Simulation summary

PBEsol predicts that Ga₂BAsSb₂ in Imm2, #44 has a volume per atom of 22.8 Å^3/atom.
PBEsol predicts that Mn₂CoPt in P4/mmm, #123 has a volume per atom of 12.9 Å^3/atom.
CHGNet 0.3.0 (machine-learned potential) predicts that W₃Mo₄ in Fmmm, #69 (-0.8% biaxial strain parallel to (001)) has a volume per atom of 16.0 Å^3/atom.
SevenNet-0 (machine-learned potential) gives Sr₂TiRuO₆ in I4/m, #87 (+0.8% biaxial strain parallel to (001)) a volume per atom of 12.5 Å^3/atom.
GFN1-xTB (tight binding) predicts that Al5B2P7 in Imm2 (+1.5% biaxial strain in the (001) plane) has a volume per atom of 18.9 Å^3/atom.
rSCAN gives 3C-Ag a volume per atom of 17.2 Å^3/atom. In the lab, it shows a volume of 17.05 Å³/atom (293 K, diffraction).
MACE-MPA-0+D3(BJ) (machine-learned potential) predicts that BaPbTi2O6 in Pmm2 has a volume per atom of 13.0 Å^3/atom.
CHGNet 0.3.0 (machine-learned potential) predicts that TiBiFe2O6 in R3 has a volume per atom of 12.1 Å^3/atom.
PET-OMAD-S (machine-learned potential) gives ScGa₂AlN₄ in P-42m, #111 (+1% biaxial strain parallel to (001)) a volume per atom of 11.9 Å^3/atom.
r2SCAN predicts that PdPtSi₂ in Pmn2₁, #31 (+2% biaxial strain parallel to (001)) has a volume per atom of 15.3 Å^3/atom.
PBE gives Ge2N2O in Cmc21 (+2.4% biaxial strain in the (100) plane) a volume per atom of 14.9 Å^3/atom. As measured, unstrained Ge2N2O (Cmc21) has a volume of 13.68 Å³/atom (diffraction).
PBE gives ScInGaAlO₆ in R3, #146 a volume per atom of 10.8 Å^3/atom.